First-principles data

[DFT (r2SCAN)] Ni2LaP2 in #139: cell volume per atom = 15.4 Å³/atom [lab value: volume = 15.47 Å³/atom (diffraction)]
[DFT-PBEsol] WAs in #109: cell volume per atom = 16.0 Å³/atom
[PET-OMat-S (machine-learned potential)] Al3P2N in P3m1: cell volume per atom = 17.2 Å³/atom
[PET-OMat-S (machine-learned potential)] w-boron nitride, under biaxial strain of +2% in the (10-10) plane: cell volume per atom = 6.2 Å³/atom [lab value: unstrained BN (F-43m): volume = 5.91 Å³/atom (diffraction)]
[DFT-PBEsol] NaCl (table salt), at 2 GPa: cell volume per atom = 20.5 Å³/atom [lab value: NaCl (Fm-3m) at ambient pressure: volume = 22.43 Å³/atom (diffraction)]
[GFN1-xTB (tight binding)] zinc-blende beryllium selenide, at 3 GPa: cell volume per atom = 16.5 Å³/atom
[DFT-PBEsol] α-zirconium: cell volume per atom = 22.5 Å³/atom [lab value: volume = 23.28 Å³/atom (diffraction)]
[PET-OMat-S (machine-learned potential)] PtGeO2 in #166: cell volume per atom = 12.7 Å³/atom
[DFT-PBEsol] bcc lithium metal, at 0.5 GPa: cell volume per atom = 19.5 Å³/atom [lab value: Li (Im-3m) at ambient pressure: volume = 21.63 Å³/atom (293 K, diffraction)]
[PET-OMat-S (machine-learned potential)] ordered Ge0.125Si0.875 in #115: cell volume per atom = 20.8 Å³/atom
[DFT-PBEsol] wurtzite boron phosphide, +2% uniaxial strain parallel to [0001]: cell volume per atom = 11.8 Å³/atom [lab value: unstrained BP (F-43m): volume = 11.77 Å³/atom (diffraction)]
[optB88-vdW] Cu2PtNi in #139: cell volume per atom = 12.7 Å³/atom